DFT results

We ran r²SCAN on the Co-Ni-Al compound CoNi₃Al₂ [P2/m] and found that its formation enthalpy is -0.42 eV/atom.

We ran r2SCAN+SOC on MgInCu4 [F-43m] and found that its atomic volume is 14.2 Å³ per atom.

We ran GGA-PBEsol on barium strontium calcium silicide (BaSrCa₂Si₂) [Pmn2₁] and found that its formation enthalpy is -0.46 eV/atom.

We ran SevenNet-0 (machine-learned potential) on 3R-CuScO₂ and found that its atomic volume is 13.0 Å³ per atom. Measurements on it find a volume of 12.75 Å³/atom (diffraction).

We ran r2SCAN+rVV10 on copper vanadium telluride (CuV₂Te₄) [C2/m] and found that its density of states within about 0.2 eV of the Fermi energy is 0.411 states/eV per atom, its spin polarization near the Fermi level is 25.46 % and its highest spin moment of any atom is 2.089 μB.

When Sb3AlNAs3 [Cm] is calculated with GGA-PBEsol (remark: without LO-TO splitting), the top zone-centre optical mode is 663 1/cm.

When Na₅PS [P4/mmm] is calculated with SevenNet-l3i5 (machine-learned potential) (remark: without LO-TO splitting), the top zone-centre optical mode is 218 1/cm.

When Ruddlesden-Popper Sr2TiO4 [I4/mmm] (+1% biaxial strain in the (110) plane) is calculated with rigid-ion Morse (force field), the atomic volume is 14.0 Å³ per atom. In the lab, unstrained Sr2TiO4 (I4/mmm) shows a volume of 13.58 Å³/atom (diffraction).

When sodium rubidium bismuth telluride (NaRbBi₂Te₄) [C2] is calculated with SG4, the hole effective mass (harmonic mean over directions) is 1.806 m_e.

We ran HSE06 on Ag3PdNi [P2/m] and found that its calculated bandgap energy is 0.00 eV.

When GeSiC [Cm] is calculated with GGA-PBEsol, the atomic volume is 14.1 Å³ per atom.

We ran HSE06+BSE on hafnium zirconium titanium oxide (Hf₂ZrTiO₈) [I4̄2m] and found that its binding energy of the lowest zero-momentum exciton is 0.551 eV, its lowest dipole-allowed exciton energy is 4.771 eV and its refractive index n at 589 nm with electron-hole interaction is 2.290.